Calculations on RuIr3 (Pmmm) with r2SCAN yield a bulk modulus of 370 GPa. In experiments on Ir0.75Ru0.25 (alloy, Fm-3m), the bulk modulus is 332 GPa (X-ray diffraction in a diamond anvil cell).

With rVV10, we obtain for C<sub>5</sub>H<sub>3</sub>ClN<sub>2</sub>O<sub>2</sub> (P1) a volume of 11.2 Å³/atom. In experiments on it, the volume is 11.50 Å³/atom (100 K, diffraction).

Calculations on Cd<sub>4</sub>SnTe<sub>5</sub> (I4/mmm) with rev-vdW-DF2 yield a volume of 29.8 Å³/atom.

With LDA, we obtain for Tl2Ga2S3Te (P3m1) an elastic constant C44 of 8.96 GPa and a Poisson's ratio (Hill average) of 0.284.

Calculations on AlLa<sub>2</sub> (C2/c) with HSE06 yield a density of states within about 0.2 eV of the Fermi level of 0.883 states/eV per atom.

With N12, we obtain for NbIr (P4/mmm) (ε<sub>biax</sub> = +0.8% in the (110) plane) a lowest optical phonon at the zone centre (negative if imaginary) of 142.2 cm⁻¹.

With PET-OMat-S (machine-learned potential), we obtain for Mo<sub>2</sub>NbRu<sub>2</sub>Cu (P4mm) a volume of 14.9 Å³/atom.

With BEEF-vdW, we obtain for ZnAu<sub>2</sub>F<sub>8</sub> (C2/m) a formation energy of -1.46 eV/atom.